Calculated properties

r²SCAN predicts that SrSi2-type BaSi2 has a formation energy from the elements of -0.4 eV per atom. Experiment gives BaSi2 (Pnma) a formation enthalpy of -0.484 eV/atom (powder, Knudsen effusion vapour pressures).

GGA-PBE predicts that LuZn3Sn in I4mm has a formation energy from the elements of -0.2 eV per atom.